{"compound": "cinnabar-type cadmium telluride(101̄0) surface", "system": "5.3 Å film", "method": "DFT-PBEsol", "calculated lowest direct band-gap energy E_dir [eV]": 1.093, "measured": "bulk CdTe (F-43m): band gap = 1.49 eV (300 K)"}
{"compound": "W₂MoS₄Se₂", "space_group": "Cm", "system": "two-dimensional crystal, 2 layers", "method": "PBE+D3(BJ)", "calculated lowest direct band-gap energy E_dir [eV]": 1.369}
{"compound": "ZnGaPS(112̄0) surface", "space_group": "R3m", "system": "3.8 Å film", "method": "HSE06@PBE", "calculated lowest direct band-gap energy E_dir [eV]": 3.549}
{"compound": "cadmium(II) chloride (CdCl₂)", "space_group": "R3̄m", "system": "two-dimensional crystal, 2 layers", "method": "PBEsol+D3(BJ)", "calculated lowest direct band-gap energy E_dir [eV]": 3.607, "measured": "bulk CdCl2 (R-3m): band gap = 6.4 eV (single crystal, near-normal-incidence reflectance)"}
{"compound": "ScGe₂SbS₅", "space_group": "P3m1", "method": "DFT-HSE06", "calculated lowest direct band-gap energy E_dir [eV]": 1.197}
{"compound": "cadmium sulphide (CdS)", "space_group": "P6₃/mmc", "system": "(101̄0) facet, 13.2 Å film", "method": "HSE06@PBE", "calculated lowest direct band-gap energy E_dir [eV]": 1.272, "measured": "bulk CdS (P63mc): band gap = 2.5 eV"}
{"compound": "magnesium germanium nitride (MgGeN₂)", "space_group": "P3m1", "method": "PBE0@PBE", "calculated lowest direct band-gap energy E_dir [eV]": 2.139, "measured": "MgGeN2 (Pna21): band gap = 4.28 eV (film, optical transmittance)"}
{"compound": "GaInO₃ (gallium indium oxide)", "space_group": "R3̄", "system": "(0001) facet, 14.1 Å film", "method": "DFT (LDA)", "calculated lowest direct band-gap energy E_dir [eV]": 1.768, "measured": "bulk GaInO3 (β-Ga2O3 type, C2/m): band gap = 3.3 eV (approximate)"}
{"compound": "rhombohedral aluminium carbide(112̄0) surface", "space_group": "R3̄m", "system": "8.3 Å film", "method": "r2SCAN+D4", "calculated lowest direct band-gap energy E_dir [eV]": 1.442}
{"compound": "ZnHgSSe(112̄0) surface", "space_group": "P3m1", "system": "4.1 Å film", "method": "PBE+D3(BJ)", "calculated lowest direct band-gap energy E_dir [eV]": 2.042}
{"compound": "LaAgO2", "space_group": "P63/mmc", "method": "DFT-r2SCAN", "calculated lowest direct band-gap energy E_dir [eV]": 3.302}
{"compound": "platinum(IV) sulfide (PtS₂)", "space_group": "P3̄m1", "system": "two-dimensional crystal, 2 layers", "method": "DFT-HSE06", "calculated lowest direct band-gap energy E_dir [eV]": 1.947}